PET-OMat-S (machine-learned potential) predicts that MnPb in P213 (remark: without LO-TO splitting) has an ω_max(Γ) of 150 cm⁻¹.
DFT-LDA predicts that MgPtPd2 in P4/mmm (remark: without LO-TO splitting) has an ω_max(Γ) of 280 cm⁻¹.
DFT (PBEsol) predicts that MgCd2Se3 in Cmc21 (remark: without LO-TO splitting) has an ω_max(Γ) of 276 cm⁻¹.
PET-OMat-S (machine-learned potential) gives Rh3PtGa2 in P-3m1 (on the lattice of Rh3NiGa2) (remark: without LO-TO splitting) an ω_max(Γ) of 252 cm⁻¹.
PET-OMat-S (machine-learned potential) predicts that NbPd4 in I4/m (remark: without LO-TO splitting) has an ω_max(Γ) of 191 cm⁻¹.
PET-OMat-S (machine-learned potential) predicts that WGeSi in P4/mmm (remark: without LO-TO splitting) has an ω_max(Γ) of 409 cm⁻¹.
WC gives Mg2ScSn in P4/mmm (+1.2% biaxial strain in the (001) plane) (remark: without LO-TO splitting) an ω_max(Γ) of 270 cm⁻¹.
optPBE-vdW predicts that CdAs2 in I4_122 (-4.5% biaxial strain in the (110) plane) (remark: without LO-TO splitting) has an ω_max(Γ) of 247 cm⁻¹.
SevenNet-0 (machine-learned potential) gives LuTaN2 in P6_3/mmc (remark: without LO-TO splitting) an ω_max(Γ) of 629 cm⁻¹.
DFT (PBEsol) gives Cd3Hg2Se2Te3 in R3m (remark: without LO-TO splitting) an ω_max(Γ) of 184 cm⁻¹.
r2SCAN meta-GGA predicts that BaCaGe4S10 in P1 (remark: without LO-TO splitting) has an ω_max(Γ) of 426 cm⁻¹.
DFT (PBEsol) gives BaCaAu2P2 in P-3m1 (remark: without LO-TO splitting) an ω_max(Γ) of 234 cm⁻¹.
DFT (PBEsol) predicts that RuRh2In in Fm-3m (remark: without LO-TO splitting) has an ω_max(Γ) of 191 cm⁻¹.
PET-OMat-S (machine-learned potential) predicts that Cd3Zn2Se2Te3 in Imm2 (remark: without LO-TO splitting) has an ω_max(Γ) of 189 cm⁻¹.
r2SCAN meta-GGA gives Nb2Cu in P2_1/m (on the lattice of V2Cu) (remark: without LO-TO splitting) an ω_max(Γ) of 337 cm⁻¹.
MACE-MPA-0 (machine-learned potential) gives HfWO4 in I4_1md (remark: without LO-TO splitting) an ω_max(Γ) of 674 cm⁻¹.
SevenNet-0 (machine-learned potential) predicts that TiNiGe in P-6m2 (on the lattice of TiIrGe) (remark: without LO-TO splitting) has an ω_max(Γ) of 150 cm⁻¹.
PET-OMat-S (machine-learned potential) gives double perovskite Ca3WO6 (-1.2% biaxial strain in the (100) plane) (remark: without LO-TO splitting) an ω_max(Γ) of 780 cm⁻¹. In experiments on unstrained Ca3WO6 (P21/c), the highest zone-centre phonon is 811 cm⁻¹ (powder, Raman).
DFT (PBEsol) gives Mg3GaN in Pm-3m (remark: without LO-TO splitting) an ω_max(Γ) of 501 cm⁻¹.
r2SCAN+D3(BJ) gives BaV2As2O11 in R-3m (remark: without LO-TO splitting) an ω_max(Γ) of 996 cm⁻¹.
DFT (PBEsol) predicts that LiTiPtTl in F-43m (remark: without LO-TO splitting) has an ω_max(Γ) of 371 cm⁻¹.
HSE06 hybrid DFT predicts that Y3InN in Pm-3m (on the lattice of Sc3InN) (remark: without LO-TO splitting) has an ω_max(Γ) of 596 cm⁻¹.
CHGNet 0.3.0 (machine-learned potential) gives Ruddlesden-Popper Ba2SnO4 in I4/mmm (+3% shear strain between [001] and [100]) (remark: without LO-TO splitting) an ω_max(Γ) of 513 cm⁻¹.
HISS predicts that CdRhNiTl in F-43m (remark: without LO-TO splitting) has an ω_max(Γ) of 179 cm⁻¹.